Simulation summary

When SiGe in #164 ((0001)-plane biaxial strain: -2.4%) is calculated with PBEsol, the strain normal to the (0001) plane is 0.894 %. We ran SevenNet-0+D3(BJ) (machine-learned potential) on aluminum monoselenide (AlSe) in #12 (remark: without LO-TO splitting) and found that its highest zone-center phonon is 443 cm-1. When SnGeTiSiO8 in Imm2 is calculated with PBEsol, the volume is 9.9 Å³/atom. We ran r²SCAN on MoReS3Se in #6 and found that its density of states within about 0.4 eV of the Fermi level is 0.397 states/eV per atom. When CdMgGa4O8 in #216 ((001)-plane biaxial strain: +1%) is calculated with SevenNet-0 (machine-learned potential), the volume is 11.5 Å³/atom. When Mn2Te3 in #167 ((0001)-plane biaxial strain: -0.8%) is calculated with PBEsol, the lattice constant a is 6.606 Å, the density is 7.511 g/cm³, the longest distance from Te to its first shell of neighbours is 2.628 Å and the strain normal to the (0001) plane is 0.501 %. We ran PET-OMat-S (machine-learned potential) on In2AlSb3 in C2221 and found that its energy relative to the I-4m2 order is -4.413 meV/atom. We ran r²SCAN on pyrite-type nickel disulfide and found that its volume is 14.6 Å³/atom. As measured, it has a volume of 15.32 Å³/atom (295 K, diffraction).